DFT results

With GGA-PBE, we obtain for AgNdO2 (space group I41/amd) a magnetic moment per atom of 0.7 Bohr magnetons per atom.
With GGA-PBE, we obtain for Nb3Ge (space group Pm-3m) an average volume per atom of 17 Å³/atom. In the lab, Nb3Ge (Pm-3n) shows a volume of 17.25 Å³/atom (diffraction).
With rigid-ion Morse (force field), we obtain for Ca5ZnO6 (space group P2/m) an average volume per atom of 13 Å³/atom.
Calculations on AlSb (space group Cmcm) (uniaxially strained by -3% along [010]) with GGA-PBE yield a lowest zone-centre optic mode frequency (negative when imaginary) of 68.06 cm⁻¹.
Calculations on FeLaO3 (space group Pm-3m) with GGA-PBEsol yield an electronic density of states near the Fermi level (within about 0.2 eV) of 0.477 states/eV per atom, a spin polarization P close to the Fermi level of -62.77 % and a highest spin magnetic moment among all atomic sites of 2.438 Bohr magnetons. Measurements on FeLaO3 (Pnma) find an ordered moment of 4.4 μB (for Fe, 110 K, neutron powder diffraction).
Calculations on AlGa2ScN4 (space group P3m1) ((0001) in-plane biaxial strain of +3.6%) with DFT-LDA yield a CBM effective mass of 0.21 m₀.
Calculations on Zr2Pb3O7 (space group I4/mmm) (at the lattice parameters of Ba3Zr2O7) with GGA-PBEsol yield a theoretical electronic band gap of 2.0 eV.
With HSE, we obtain for Pb2SeTe (space group P3m1) a theoretical electronic band gap of 1.3 eV. In the lab, PbSe0.5Te0.5 (alloy, Fm-3m) shows a band gap of 0.3 eV (300 K, optical gap).
Calculations on wurtzite BiGa (space group P63mc) with revPBE yield a bulk elastic modulus of 34 GPa.
With MACE-MPA-0 (machine-learned potential), we obtain for PbHfSr2O6 (space group P4/mmm) a ΔE_f of -2.6 eV/atom.
Calculations on PdMoSe4 (space group P2/m) with PET-MAD-S 1.6 (machine-learned potential) (remark: doubtful: it includes the strain energy of another functional's geometry) yield a ΔE_f of -0.3 eV/atom.
Calculations on a sheet of Zr2SSe2Te with GGA-PBEsol yield an a-axis length of 3.730 angstrom, a b of 6.494 angstrom, a mean distance to the closest neighbouring atom of 2.640 angstrom, a vertical distance between the top and bottom atoms of 3.498 angstrom, a shortest Se–X distance (X in the first shell) of 2.647 angstrom and a largest Se–ligand distance in the first coordination shell of 2.694 angstrom.